Q: What does GLLB-SC give for orthorhombic Pb2SiS4 in Ama2?
A: The calculated minimum direct energy gap is 3.487 eV.

Q: What does r2SCAN meta-GGA give for monoclinic Cu2ZnSnSeTe3 in Cm (+3% (001) biaxial strain)?
A: The volume per atom is 27.8 Å^3/atom.

Task: estimate the vdW-DF-cx result for trigonal K3H2F in P-3m1.
Answer: elastic constant C33 33.30 GPa, elastic constant C44 15.10 GPa, Poisson's ratio (Hill) 0.206, speed of sound (longitudinal, polycrystalline) 4.491 km/s, aggregate shear-wave velocity V_S 2.732 km/s and Debye temperature from elastic wave velocities 324.2 K

Q: What does vdW-DF-cx give for rhombohedral In2Te in R-3m (at 4 GPa)?
A: The density of states N(E) averaged over approximately E_F ± 0.2 eV is 0.347 states/eV per atom.

Task: estimate the r2SCAN meta-GGA result for tetragonal YZnPO in P4/nmm.
Answer: calculated E_g 1.63 eV

Q: What does HSE06 hybrid DFT give for orthorhombic LaScN2 in Cmmm?
A: The calculated minimum direct energy gap is 0.299 eV.

Measurements on BaSnO3 (Pm-3m) find a volume of 13.87 Å³/atom (diffraction).
Task: estimate the HSE06 hybrid DFT result for perovskite BaSnO3.
Answer: volume per atom 14.0 Å^3/atom

Q: What does r2SCAN meta-GGA give for Mn4FeGa in C2/m (remark: doubtful)?
A: The volume per atom is 13.3 Å^3/atom.

Task: estimate the DFT (PBEsol) result for monoclinic CdHg2ZnS4 in Cm (under uniaxial strain of -1.5% in the [100] direction, other dimensions fixed).
Answer: E(ε) − E(0) 1.752 meV per atom and σ (uniaxial, tension positive) -1.603 GPa

Task: estimate the SG4 result for tetragonal Rb2SeBr4 in I4/mmm (biaxially strained by +2% in the (110) plane, cell otherwise fixed).
Answer: calculated E_g 1.92 eV

Task: estimate the optB88-vdW result for tetragonal TaPt in P4/nmm (remark: without LO-TO splitting).
Answer: highest optical phonon frequency at Γ 174 cm-1

Task: estimate the vdW-DF2 result for Rb2AgInCl6 double perovskite.
Answer: volume per atom 30.4 Å^3/atom

Q: What does HSE06 hybrid DFT give for rhombohedral ZrTiN2 in R-3m?
A: The density of states N(E) averaged over approximately E_F ± 0.2 eV is 0.331 states/eV per atom and the average electron speed at the Fermi level is 8.034 10⁵ m/s.

Q: What does DFT (PBEsol) give for cubic NaLiTe in F-43m?
A: The calculated E_g is 2.43 eV.

Q: What does r2SCAN meta-GGA give for Ba2MgIn3 in Cm (at 0.5 GPa)?
A: The volume per atom is 32.6 Å^3/atom.

Q: What does WC give for hexagonal Sc2TeS in P63/mmc?
A: The density of states N(E) averaged over approximately E_F ± 0.2 eV is 0.350 states/eV per atom.

Q: What does HSE06 hybrid DFT give for trigonal Sn4Zn2S3Se3 in P3m1?
A: The volume per atom is 31.9 Å^3/atom.

Task: estimate the r2SCAN meta-GGA result for triclinic Na2Al2SeS3 in P1.
Answer: electron effective mass m* 0.29 m0

Q: What does SevenNet-l3i5 (machine-learned potential) give for orthorhombic CsBi2F7 in Cmmm (at 2.5 GPa)?
A: The volume per atom is 19.3 Å^3/atom.

Task: estimate the DFT-LDA result for cubic Hf4N in Pm-3m.
Answer: density of states N(E) averaged over approximately E_F ± 0.2 eV 0.806 states/eV per atom

Q: What does DFT-LDA give for monoclinic Hf2GeS4Se2 in Cm?
A: The volume per atom is 21.8 Å^3/atom.

Q: What does DFT (PBEsol) give for Cs2PtS2 in Immm?
A: The harmonic average of the effective mass of holes over crystal directions is 0.991 m0, the G_Hill is 17.60 GPa, the VRH Young's modulus is 45.52 GPa, the Poisson's ratio (Hill) is 0.293 and the speed of sound (longitudinal, polycrystalline) is 3.104 km/s.

Q: What does DFT-LDA give for monoclinic Cd4As3P5 in P2?
A: The harmonic average of the effective mass of holes over crystal directions is 0.190 m0, the G_Hill is 27.54 GPa, the VRH Young's modulus is 71.01 GPa, the highest Γ-point phonon frequency of the simulation cell is 440.2 cm-1, the mixing energy relative to CdAs2 and CdP2 in the I4122 structure is 16.55 meV per atom and the Poisson's ratio (Hill) is 0.289.

Task: estimate the PET-MAD-S 1.6 (machine-learned potential) result for rhombohedral RaSnF6 in R-3.
Answer: enthalpy of formation -3.41 eV per atom